CrSbF8 in Cmcm; r2SCAN+U; calculated least direct gap 3.42 eV
CoMnIn2O6 in R3, rhombohedral; r2SCAN+U; volume 11 Å³/atom
NaLaSe2 in R-3m; r2SCAN+rVV10; volume 28 Å³/atom
SmSbTe in P4/nmm, tetragonal; the Hubbard-I limit (on PBEsol, with multiplets scaled to measurement); height of the empty 4f level above the Fermi level 1.38 eV; valence of the lanthanide in the Hubbard-I limit 3
YMgCo4 in F-43m, cubic; DFT (PBE); density 6.69 g/cm³; energy above competing phases -20 meV/atom; cohesive energy 4.44 eV/atom; states at Fermi level 1.45 per eV per atom
Ti2VCo in F-43m, cubic; r2SCAN meta-GGA; volume 14 Å³/atom
rubidium fluoride in R3m, rhombohedral; r2SCAN+rVV10; volume 22 Å³/atom; vs expt.: RbF (Fm-3m): volume = 22.43 Å³/atom (diffraction)
Sc2RuIn in Fm-3m, cubic; DFT (PBE); energy of formation -0.4 eV/atom
stannic selenite in Pa-3, cubic; r2SCAN meta-GGA; energy of formation -1.1 eV/atom
Sr2N in R-3m; rev-vdW-DF2; net moment 0.0 μB/atom
MgMn3As2 in P4/nmm; r2SCAN meta-GGA; states at Fermi level 0.34 per eV per atom
Ac2ZrSeS4 in Pmc21; HSE06 hybrid DFT; calculated band gap 1.0 eV
NaLu(IO3)4 in P1, triclinic; DFT (PBE); density 4.88 g/cm³; energy above competing phases 28 meV/atom; cohesive energy 3.56 eV/atom
LiCuVF7 in P-1, triclinic, element: Li; r2SCAN+U; mean binding energy of the Li 5.41 eV per atom; mean voltage for removing all the Li 5.41 V; swelling with the Li, against the emptied crystal 1.2 %; energy above rivals with all the Li removed 82 meV per atom; mean voltage of taking out all its Li 5.41 V
TcO(SO4)·H2O in C2/m, monoclinic; r2SCAN meta-GGA; volume 12 Å³/atom
calcium metagermanate in R-3c, rhombohedral; r2SCAN meta-GGA; net moment 0.0 μB/atom
Na2BaGe4 in P1, triclinic; r2SCAN meta-GGA; calculated least direct gap 1.02 eV
triple perovskite barium cobalt niobate; r2SCAN+U; largest atomic moment 2.65 μB; magnetisation 0.00 T; lead of parallel spins over the best other order -1 meV per magnetic atom; vs expt.: ordered moment = 0.97 μB (for Co, 0.24 K, neutron powder diffraction), saturation moment per atom = 0.14 μB (powder, in a saturating field, 0.64 K, high-field VSM)
Ti2Rh in I4/mmm, tetragonal; r2SCAN meta-GGA; density 7.23 g/cm³; energy above competing phases -47 meV/atom; cohesive energy 5.60 eV/atom; states at Fermi level 0.40 per eV per atom; vs expt.: Ti2Rh (phase not stated): density = 6.76 g/cm³
SrLaCl3 in Cmmm, orthorhombic; r2SCAN meta-GGA; net moment 0.0 μB/atom
NO2Br in Pmmn, orthorhombic; r2SCAN+D4; energy of formation -0.1 eV/atom
Ce3Ga2B12 in I4/mmm; r2SCAN meta-GGA; energy of formation -0.5 eV/atom
Ac2Ti2As2O3 in I4/mmm, tetragonal; DFT (PBEsol); rise of pressure for each kelvin at fixed volume and 300 K by PBEsol 2.21 MPa/K
LiBa2OsO6 in Fm-3m, cubic; r2SCAN meta-GGA; energy to give off O2 4.19 eV per molecule; mass that the first step gives off as O2 2.3 %